| formula | symmetry | system | method | remark | result | lab value |
|---|---|---|---|---|---|---|
| Nb3Te4 | P63/m | Cu substituting for Nb, 1 in 12 | r²SCAN | - | density of states within about 0.4 eV of the Fermi level 0.400 states/eV per atom | - |
| NiCuSrP2 | I-4m2 | - | rMS-RPBEl | doubtful: it includes the strain energy of another functional's geometry | formation energy -0.59 eV per atom | - |
| Pt2Se3Te | P1 | neutral platinum-site vacancy (next to 4 Se and 2 Te), 36 atoms per supercell, pure elements as reference | rev-vdW-DF2 | doubtful: it includes the strain energy of another functional's geometry | formation energy 1.90 eV | - |
| Au4Si (110) surface | I-42m | film thickness 8.0 Å | HSE06 | doubtful: it includes the strain energy of another functional's geometry | surface energy 0.84 J/m² | - |
| In8Ag (100) surface | I4/mmm | film thickness 9.8 Å | HSE06 | - | density of states within about 0.2 eV of the Fermi level 0.322 states/eV per atom | - |
| Mn2TiSe4 | P-1 | - | PBEsol+DMFT | - | largest lasting moment of a d shell in the paramagnet 4.307 μB; largest instantaneous moment of a d shell 4.372 μB | - |
| gamma-nickel(II) orthosilicate | - | - | r²SCAN | - | largest spin moment on one atom 1.683 μB | Ni2SiO4 (Pnma): ordered moment 2.03 μB (for Ni, 2 K, neutron powder diffraction) |
| Co5Fe4 (110) surface | I4/mmm | film thickness 11.9 Å | PET-OMat-S (machine-learned potential) | - | surface energy 2.19 J/m² | - |
| Cu2AgAu | Pmmm | neutral silver-on-copper antisite, 32 atoms per supercell, pure elements as reference | r²SCAN | - | formation energy 0.10 eV | - |
| Ag6Ba2As5 (101) surface | I4/mmm | film thickness 8.9 Å | PBEsol | - | work function 4.17 eV | - |
| Cr3Si-type AlMo3 | - | - | HISS | - | density of states within about 0.4 eV of the Fermi level 0.348 states/eV per atom | - |
| Cd2MgSTe2 (11-20) surface | P3m1 | film thickness 8.8 Å | PBEsol | - | electron affinity 3.98 eV | - |